Simulation summary

* Ga4 In4 Se7 Te1 in P1, No. 1, neutral Te on the In site (TeIn) (site 4 of 4), calculated in a cell of 32 atoms: r2SCAN+rVV10 computed largest gap near EF 0.428 eV, computed ε(lowest unoccupied) − ε(highest occupied) 0.428 eV
* chalcopyrite silver aluminum telluride, B replacing Al (BAl), 1 out of 8: PBEsol computed largest gap near EF 1.075 eV, computed ε(lowest unoccupied) − ε(highest occupied) 1.075 eV; vs experiment: undoped AgAlTe2 (chalcopyrite, I-42d): band gap = 2.2 eV
* Al1 Li1 O6 Si2 in C222, No. 21, neutral native Al interstitial (Al_i), calculated in a cell of 40 atoms: HSE06 computed largest gap near EF 2.979 eV, computed ε(lowest unoccupied) − ε(highest occupied) 1.688 eV, net μ_spin per cell 1 Bohr magnetons, largest local spin magnetic moment μ_spin 0.059 Bohr magnetons
* fergusonite lutetium niobate, P replacing O (PO) (3-fold site), 1 out of 16: r2SCAN (remark: doubtful) computed largest gap near EF 0.922 eV
* Ca2 Na3 O6 Ta1 in Fddd, No. 70, N replacing O (NO) (site 1 of 2), 1 out of 12: HSE06 computed largest gap near EF 2.461 eV, computed ε(lowest unoccupied) − ε(highest occupied) 2.413 eV, net μ_spin per cell 1 Bohr magnetons, largest local spin magnetic moment μ_spin 0.704 Bohr magnetons
* Ga2 S2 Te1 in I4_1md, No. 109: DD-r2SCANH computed largest gap near EF 3.561 eV, computed ε(lowest unoccupied) − ε(highest occupied) 3.561 eV
* Al2 Cu2 S3 Se1 in C2, No. 5: r2SCAN computed largest gap near EF 2.019 eV, computed ε(lowest unoccupied) − ε(highest occupied) 2.019 eV
* Hf1 S6 Se2 Zr3 in P2/m, No. 10, Lu replacing Zr (LuZr) (site 3 of 3), 1 out of 6: HSE06+D3(BJ) (remark: doubtful) computed largest gap near EF 1.307 eV
* Ni1 O5 Ti2 in Cmcm, No. 63: CAM-B3LYP computed largest gap near EF 6.318 eV, computed ε(lowest unoccupied) − ε(highest occupied) 6.318 eV, largest local spin magnetic moment μ_spin 1.726 Bohr magnetons
* Cd1 Cr2 H4 K2 O10 in P-1, No. 2, Cs replacing K (CsK), 25% Cs substitution: HSE06 computed largest gap near EF 4.339 eV, computed ε(lowest unoccupied) − ε(highest occupied) 4.339 eV
* Li3TaO4 in P2/c, neutral Li vacancy (site 4 of 6), 48-atom cell: DD-RSH-CAM computed largest gap near EF 4.205 eV, computed ε(lowest unoccupied) − ε(highest occupied) 3.060 eV, net μ_spin per cell 1 Bohr magnetons, largest local spin magnetic moment μ_spin 0.502 Bohr magnetons; vs experiment: undoped Li3TaO4 (alloy, Fm-3m): band gap = 4.65 eV
* Ge1 Sc2 Se4 in R3m, No. 160: HSE06 computed largest gap near EF 0.393 eV, computed ε(lowest unoccupied) − ε(highest occupied) 0.393 eV
* Rb2Zn3O4 in C2/c, neutral Zn vacancy (site 2 of 2), 36-atom cell: PBEsol computed largest gap near EF 1.665 eV, computed ε(lowest unoccupied) − ε(highest occupied) 0.000 eV
* BaScCuSe3 in Cmcm, As substituting for Se (6-fold site), 1 in 18: WC computed largest gap near EF 0.556 eV, computed ε(lowest unoccupied) − ε(highest occupied) 0.000 eV
* Cl6 In1 Na3 in R3, No. 146, Mg replacing Na (MgNa) (site 3 of 3), 1 out of 9: N12 (remark: doubtful: the moment doesn't fit the electron count, so bands are partly filled on this k-mesh) computed largest gap near EF 2.376 eV, computed ε(lowest unoccupied) − ε(highest occupied) 0.000 eV
* cubic cesium potassium antimonide, Ra replacing Cs (RaCs), 1 out of 8: HSE06 computed largest gap near EF 1.259 eV, computed ε(lowest unoccupied) − ε(highest occupied) 0.000 eV; vs experiment: undoped CsK2Sb (Fm-3m): band gap = 1.0 eV
* Al4 As3 P1 in P-4m2, No. 115: r2SCAN0 computed largest gap near EF 2.864 eV, computed ε(lowest unoccupied) − ε(highest occupied) 2.864 eV
* As6 B1 Ga5 in Cm, No. 8, neutral Ga vacancy (VGa) (site 4 of 5), calculated in a cell of 72 atoms: HSE06 computed largest gap near EF 0.665 eV, computed ε(lowest unoccupied) − ε(highest occupied) 0.000 eV
* SrIn2SnO6 in R3, Ca substituting for Sr, 1 in 4: r2SCAN computed largest gap near EF 2.110 eV, computed ε(lowest unoccupied) − ε(highest occupied) 2.110 eV
* σ-nickel pyrophosphate, neutral O vacancy (VO) (site 1 of 4), calculated in a cell of 44 atoms: BEEF-vdW (remark: not the ground state) computed largest gap near EF 1.051 eV, computed ε(lowest unoccupied) − ε(highest occupied) 1.051 eV
* LaNbO4 in I41/a, Hf substituting for Nb, 25% Hf: M06-SX computed largest gap near EF 5.414 eV, computed ε(lowest unoccupied) − ε(highest occupied) 0.348 eV, net μ_spin per cell 1 Bohr magnetons, largest local spin magnetic moment μ_spin 0.312 Bohr magnetons; vs experiment: undoped LaNbO4 (monoclinic fergusonite, C2/c): band gap = 4.35 eV (powder, UV-vis diffuse reflectance)
* As1 Ga4 Sb3 in P-4m2, No. 115, neutral Sb on the As site (SbAs), calculated in a cell of 32 atoms: B3PW91 computed largest gap near EF 0.965 eV, computed ε(lowest unoccupied) − ε(highest occupied) 0.965 eV; vs experiment: undoped GaAs0.25Sb0.75 (alloy, F-43m): band gap = 0.68 eV (polycrystal, 300 K, optical)
* BiO2 (bismuth dioxide) in Pnna, No. 52, N replacing O (NO) (2-fold site), 1 out of 32: revM06 computed largest gap near EF 3.725 eV, computed ε(lowest unoccupied) − ε(highest occupied) 3.725 eV, net μ_spin per cell 1 Bohr magnetons, largest local spin magnetic moment μ_spin 0.720 Bohr magnetons; vs experiment: undoped BiO2 (C2/c): optical gap = 2.0 eV (at an unstated temperature)
* Ba3NF3 in P21/m, P substituting for N, 1 in 4: PBEsol computed largest gap near EF 1.186 eV, computed ε(lowest unoccupied) − ε(highest occupied) 1.186 eV